First-principles data

At the HSE06 level, Ca3TeO6 (tricalcium tellurate) (R-3) shows a calculated band gap of 5.01 eV. At the r2SCAN level, MnO (manganous oxide) (P63/mmc) shows a calculated band gap of 0.81 eV. When MnO (Fm-3m) is measured, the band gap is 3.6 eV. At the an optimally tuned hybrid with spin-orbit coupling level, AgZn2InS4 (I-4) shows a calculated band gap of 2.53 eV. In experiments on Ag0.5In0.5ZnS2 (alloy), the optical gap is 1.95 eV (solid solution of ZnS and AgInS2). At the PBEsol level, GeSiZr (010) (Cmcm) shows a surface energy of 1.86 J/m2. According to r2SCAN, CuLuSe3Zn (R3m) has an electronic permittivity by r2SCAN of 7.86. According to r²SCANh, BHfMg5Nb5O21 (Cc) (nonmagnetic calculation) has a calculated band gap of 4.60 eV. At the r2SCAN level, Bi2HfRbTa16 (P4mm) shows a net moment of 0.00 μB/atom. According to r2SCAN, BeLu2S4 (Pnma) has a shear modulus of 38 GPa and a Young's modulus of 99 GPa. According to r2SCAN, CrN4VZr2 (R-3m) has a volume of 10.6 Å³/atom. At the r2SCAN level, As2Na3O14Sb3 (P21/c) shows an energy of formation of -1.65 eV/atom. According to HSE06, DyF6Y (P321) (remark: 4f levels left out) has a calculated least direct gap of 10.13 eV. According to r2SCAN, KN9O2Ti10 (R-3m) has a net moment of 0.00 μB/atom. At the r2SCAN level, CoFeGa2 (P4/mmm) shows a bulk modulus of 161 GPa. At the HSE06 level, B2C2Ca (Pbam) shows a net moment of 0.00 μB/atom. According to r2SCAN, CMgN3Ti3 (Pm-3m) has a volume of 9.6 Å³/atom. At the r2SCAN level, Pb2TeO6 (P312) shows a bulk modulus of 93 GPa. At the r2SCAN level, LaNb7O12 (P21/c) shows a bulk modulus of 181 GPa. According to r2SCAN, LiBa32Y16O48F15 (Cm) has a density of 5.43 g/cm³, an energy above competing phases of 16 meV/atom and a cohesive energy of 5.93 eV/atom. At the r²SCAN, against HSE06's band edges level, the Vac_O defect in NdTaO4 (neodymium orthotantalate) (P21/c) (remark: 4f levels left out) shows a defect's donor level, below the conduction-band bottom of 0.92 eV and a defect's deepest level, from the nearer band edge of 1.26 eV. At the r²SCAN+rVV10 level, Pd2Te3S (P21) shows an energy of formation of -0.28 eV/atom. At the DD-r²SCANH with spin-orbit coupling level, CdGeLi2O4 (I-42m) shows a calculated band gap of 5.40 eV. At the r2SCAN level, Ga3In8MgN8Ni26Pd2 (Pm) shows a density of 8.78 g/cm³, a cohesive energy of 4.26 eV/atom and a states at Fermi level of 0.32 per eV per atom. According to r²SCAN+U, CoNi3O4 (R-3m) has a bulk modulus of 208 GPa. At the an optimally tuned hybrid (PBE-based, with a spin-orbit correction) level, chalcopyrite copper aluminium disulphide shows a calculated excess of the least direct gap over the band gap, by the optimally tuned hybrid of 0.00 eV.